According to r2SCAN, against HSE06's band edges, aluminum replacing silicon (Al_Si) in ordered Mg0.5Hg0.5SiAs2 in I-4 has a donor ionisation energy (EC − ED) of 1.42 eV, an acceptor transition level relative to the valence band maximum of 0.06 eV and a distance of the deepest charge transition level from the closer band edge of 0.06 eV. At the HSE06 level, orthorhombic Ag2CrO4 shows an electron complexity factor (HSE06) of 1.9, an effective mass m* of electrons along the axis of smallest mass from the HSE06 hybrid functional of 2.56 m_e, a HSE06 electron effective mass along the heaviest direction of 10.16 m_e, a minimum vertical separation between the two lowest conduction bands near the CBM (HSE06) of 0.00 eV, an assured electron complexity factor (HSE06) of 1.9 and an assured electron density-of-states effective mass (HSE06) of 5.64 m_e. At the PBEsol level, V2Al5Ge5 in Cmcm shows a V/N of 16.2 Å³/atom. As measured, V2Al5Ge5 (Cmcm) has a volume of 16.61 Å³/atom (293 K, diffraction). At the r2SCAN level, Pd4SiSb in Pnma shows a K0 of 146 GPa. At the r2SCAN level, the (001) surface of ZrMnFe in Amm2 shows a r²SCAN ΔE_ads(F) of -2.772 eV. At the r2SCAN+rVV10 level, LiPbI3 in P21/m shows a ΔEf of -0.97 eV/atom. According to r2SCAN, LiGeTaO5 in P21/c has a shear elastic modulus of 58 GPa and an E-modulus of 148 GPa. At the r2SCAN level, the BiPd2Te3(10-12) surface in P-3m1 shows an E_surf of 0.36 J/m². At the r2SCAN+rVV10 level, CdIn2Se4 in P-42m shows a ΔEf of -0.71 eV/atom. At the HSE06 level, ordered CuGaTe0.5S1.5 in C2 shows a calculated smallest direct gap of 1.77 eV. At the HSE06 level, RbSH in P21/m shows a calculated electronic band gap of 4.32 eV. At the r2SCAN level, LaCuCdP2 in P3m1 shows a net magnetic moment μ of 0.00 μB per atom. According to r2SCAN, the ordered Hf0.5Ti0.5C(10-14) surface in R-3m has an E_surf of 1.77 J/m². At the r2SCAN level, Hf2Zr2N3 in C2/m shows a calculated electronic band gap of 0.00 eV. At the r2SCAN+rVV10 level, the SrMo3Te3(12-30) surface in P63/m shows an E_surf of 0.59 J/m². At the r2SCAN level, HfVP in Pnma shows a ΔEf of -1.18 eV/atom.